Computed values

| Formula | Symmetry | Theory | Average volume per atom [Å³/atom] | experimental value |
|---|---|---|---|---|
| B2 ScAu | - | rVV10 | 20.0 | volume 19.14 Å³/atom (diffraction) |
| Li2SiO3 | Cmc21 | PET-OMat (a learned potential that was trained on PBE), at its own relaxed structure and not DFT's | 10.1 | volume 9.84 Å³/atom (diffraction) |
| lead bismuth vanadium oxide (Pb$_3$BiV$_3$O$_{12}$) | Cc | rVV10 | 16.8 | - |
| tungsten oxytetrafluoride | P$\bar{1}$ | r²SCAN0 | 14.8 | WOF4 (C2/m): volume 14.86 Å³/atom (diffraction) |
| magnesium tetraboride | Pnma | r²SCAN | 8.9 | volume 9.04 Å³/atom (diffraction) |
| barium pentatitanate | P2$_1$/c | PBE+D3 | 11.9 | volume 11.77 Å³/atom (diffraction) |
| RbInS2 | C2/c | vdW-DF3-opt2 | 29.4 | volume 29.33 Å³/atom (diffraction) |
| filled skutterudite CeOs$_4$P$_{12}$ | - | RPBE | 15.9 | - |
| rock-salt VN | Fm-3m | AM05 | 8.4 | volume 8.77 Å³/atom (diffraction) |
| YAH (yttrium orthoaluminate) | - | GGA-PBEsol | 11.7 | volume 12.34 Å³/atom (diffraction) |
| hydrogen trititanate | C2/m | HSE | 11.7 | volume 11.31 Å³/atom (300 K, diffraction) |
| Cd2SnO4 | Pbam | vdW-DF2 | 14.0 | volume 12.51 Å³/atom (diffraction) |
| C14 YOs2 | P63/mmc | vdW-DF2 | 19.4 | - |
| CeN | Fm-3m | BLYP | 17.0 | volume 15.73 Å³/atom (diffraction) |
| CsCl-type LaAg | Pm$\bar{3}$m | HSE06+D3 | 26.3 | volume 26.58 Å³/atom (diffraction) |
| iron pyroborate | P$\bar{1}$ | vdW-DF3-opt2 | 9.6 | - |